Calculated properties

When Mg3WO6 (space group R3) is calculated with B1WC, the calculated band gap is 4.79 eV. When C₆H₉BrN₂Se₂ (space group No. 15) (on the lattice of C6H9BrN2S2) is calculated with HSE06+D3, the calculated smallest direct gap is 3.338 eV. We ran WC on SrIr₂Si₂ (space group No. 139) and found that its volume is 17.6 Å³ per atom. We ran r²SCAN on Sc₄BiS₃ (space group No. 139) (-2% uniaxial strain along [110]) and found that its density of states within about 0.2 eV of the Fermi level is 0.465 states/eV per atom, its energy relative to the unstrained cell is 2.713 meV/atom and its uniaxial stress, positive in tension is -2.103 GPa. We ran HSE06 on Ti₈Cr (space group No. 139) and found that its volume is 16.6 Å³ per atom. We ran PET-OMat-S (machine-learned potential) on Mn₂TiS₄ (space group No. 8) (+0.8% biaxial strain in the (001) plane) and found that its volume is 15.9 Å³ per atom. When NiWP₂ (space group No. 194) is calculated with mBEEF, the volume is 13.2 Å³ per atom. We ran SevenNet-l3i5 (machine-learned potential) on PdSi₃P₄ (space group No. 121) and found that its formation energy is -0.23 eV per atom. We ran MS0 on Sc2S (space group P63mc) and found that its density of states within about 0.2 eV of the Fermi level is 0.921 states/eV per atom. When Ga₂SiGeO₆ (space group No. 157) (at 3 GPa) is calculated with mBEEF, the electron effective mass is 0.34 electron masses. We ran r²SCAN on MgGa₂Te₄ (space group No. 97) (at 2 GPa) (remark: doubtful: the gap is so narrow that the bands may be crossed or inverted) and found that its calculated band gap is 0.02 eV. When SrRh2Si2 (space group I4/mmm) is calculated with PBEsol, the calculated band gap is 0.00 eV. We ran HSE06 on Al8C2S7O (space group Cm) (-1.5% biaxial strain in the (010) plane) and found that its calculated band gap is 3.14 eV. We ran r²SCAN on USb2 (space group Pnma) and found that its density of states within about 0.4 eV of the Fermi level is 0.809 states/eV per atom, its spin polarisation near the Fermi level is 56.56 % and its largest spin moment on one atom is 2.405 μB. As measured, USb2 (P4/nmm) has an ordered moment of 1.88 μB (for U). When WRu (space group No. 129) is calculated with r²SCAN, the density is 15.89 g/cm³, the mean distance to the nearest neighbour is 2.700 Å, the lattice constant a is 2.727 Å, the lattice constant c is 8.007 Å and the mean distance from the Ru site to its 8 nearest neighbours is 2.700 Å. We ran HSE06 on RbSeO₂F (space group No. 11) (+0.8% biaxial strain in the (001) plane) and found that its longest distance from F to its first shell of neighbours is 1.863 Å and its strain normal to the (001) plane is -0.416 %. When HfW₂O₈ (space group No. 164) (+2% biaxial strain in the (0001) plane, other dimensions held) is calculated with rev-vdW-DF2, the energy relative to the unstrained cell is 6.573 meV/atom and the mean in-plane stress, positive in tension is 3.506 GPa. When FeRh₄AuGa₂ (space group No. 123) (+3% biaxial strain in the (001) plane) is calculated with LDA, the volume is 13.5 Å³ per atom. When PtGeO (space group No. 29) is calculated with MACE-MPA-0 (machine-learned potential), the lowest optical phonon at the zone centre (negative if imaginary) is 71.58 cm⁻¹. When Al₆Si₅ (space group No. 167) (at 5 GPa) is calculated with r²SCAN, the electron effective mass is 0.23 electron masses. We ran HSE06 on Co₈P₈Te₅Se₃ (space group No. 1) (-3% biaxial strain in the (001) plane) and found that its volume is 15.1 Å³ per atom. We ran PBEsol on LaZnSi₂ (space group No. 11) (+1.5% uniaxial strain along [100], other dimensions held) and found that its calculated band gap is 0.00 eV. We ran BLYP on cubic perovskite BaRuO₃ (space group No. 221) (at 12 GPa) and found that its magnetic moment is 0.24 μB per atom. In the lab, BaRuO3 (3C cubic perovskite, Pm-3m) at ambient pressure shows a saturation moment per atom of 0.16 μB. When C₂N₂S (space group No. 61) (+3% biaxial strain in the (100) plane) is calculated with r2SCAN+D3(BJ)-ATM, the calculated band gap is 4.09 eV.